DFT results

According to TPSS, gamma-As2Rh2Sr has a formation energy from the elements of -0.77 eV per atom.
At the PET-OMAD-S (machine-learned potential) level, CaInMg in P4/nmm shows a formation energy from the elements of -0.35 eV per atom.
At the PET-MAD-S 1.6+D3(BJ) (machine-learned potential) level, Sc2Se3 in P-3m1 shows a lowest Γ-point phonon frequency excluding acoustic modes (imaginary reported as negative) of 63.70 1/cm.
According to rVV10, SSbScSeTe in Cm has a maximum phonon frequency at Γ (simulation cell) of 263.3 1/cm and a SbScSe2Te–SbScS2Te mixing energy (Cm endmembers as reference) of 12.74 meV atom⁻¹.
At the PBEsol level, CSi5 in Imm2 (at 1.5 GPa) (remark: doubtful) shows an electron-phonon coupling constant λ of 0.205 and an electronic mean free path at T = 300 K of 12.50 nm.
According to r2SCAN+D3(BJ)-ATM, AsBaBiSb in Cm has a BaAs2Bi–BaSb2Bi mixing energy (C2/m endmembers as reference) of 6.840 meV atom⁻¹.
At the r2SCAN+D3(BJ) level, 1T-HfTe2 (at 1.5 GPa) shows a volume change of -5.096 %.
Experimentally, unstrained BN (3-layer polytype, R3m) has an optical gap of 5.95 eV (8 K, micro-photoluminescence). At the DD-RSH-CAM level, r-BN (+2% uniaxial strain along [11-20], other dimensions held) shows a theoretical E_g of 6.31 eV.